First-principles data

Within HSEsol, FeBaO3 (No. 221) is found to have a magnetization M of 0.80 μB per atom. Experimentally, it has a saturation moment per atom of 0.7 μB (cubic perovskite, powder, in a saturating field, magnetisation).
Within PBE+D3, ordered BaSi1.5Ge0.5 (No. 44) is found to have a calculated bandgap energy of 0.00 eV.
A (100) slab of SnSi2Ge3 (No. 119) (4.0 Å thick hydrogen-passivated film) was studied in DFT (PBEsol), where its ionization potential (IP) equals 4.67 eV.
Within DFT (PBEsol), a (110) slab of FeMnVTi (No. 99) (slab thickness = 8.1 Å) (remark: doubtful) is found to have an avg. NN distance rNN of 2.375 Å, an extent of the slab's atomic coordinates along the surface normal of 6.338 Å and a shortest interatomic distance of 2.304 Å.
ferroelectric NbLiO3 (No. 161) was studied in GLLB-SC, where its calculated bandgap energy equals 6.09 eV. In experiments on it, the optical gap is 3.81 eV (optical absorption).
Within GFN1-xTB (tight binding), a P atom occupying a C lattice site (site 1 of 2) in ordered Si2.5Ge0.5C2 (No. 119) (dopant: P, 25%) is found to have a DOS near EF (about ±0.4 eV) of 0.124 states/eV per atom.
PbSrBa2F4Cl2I2 (No. 6) was studied in DFT (PBEsol) (remark: doubtful), where its electron effective mass m* equals 1.22 mₑ.
Within DFT (PBEsol), an Al atom occupying a Si lattice site in Ru2YSi2 (No. 139) (sublattice concentration 1/10) is found to have a substitutional energy of 1.39 eV.
A neutral Sc-on-Sb antisite in ScGeSbTe4 (No. 160) (calculated in a cell of 28 atoms) was studied in r2SCAN+rVV10 (remark: doubtful), where its DOS near EF (about ±0.4 eV) equals 0.153 states/eV per atom.
Within DFT (PBE), a neutral Pb vacancy in Ti2CdPb (I4/mmm) (32-atom cell) is found to have a DOS near EF (about ±0.4 eV) of 1.048 states/eV per atom.
Within DFT (PBEsol), BiZnCaF (No. 129) is found to have a volume per atom of 20.3 Å³/atom.
Within optB88-vdW, NbTiO4 (No. 7) is found to have a calculated bandgap energy of 0.00 eV.
Within DFT (PBEsol), a Ga atom occupying a Ge lattice site (site 1 of 2) in G-phase Ni16Mn6Ge7 (sublattice concentration 1/7) is found to have a DOS near EF (about ±0.4 eV) of 0.642 states/eV per atom, a total spin moment per cell of 23.42 Bohr magnetons and a maximum spin magnetic moment on a single atom of 3.546 Bohr magnetons.
Within DFT (PBEsol), a P atom occupying a Sb lattice site in zincblende InSb (No. 216) (sublattice concentration 1/16) (remark: doubtful) is found to have a substitutional energy of -0.05 eV.
Within DFT-LDA, TiN (No. 139) (with +0.75% equibiaxial strain applied parallel to (001)) is found to have a DOS near EF (about ±0.4 eV) of 0.415 states/eV per atom.
Within r2SCAN meta-GGA, a Cr atom occupying a Fe lattice site in ordered FeCo2In0.5Al0.5 (No. 166) (dopant: Cr, 25%) is found to have a total spin moment per cell of 19.09 Bohr magnetons and a maximum spin magnetic moment on a single atom of 2.965 Bohr magnetons.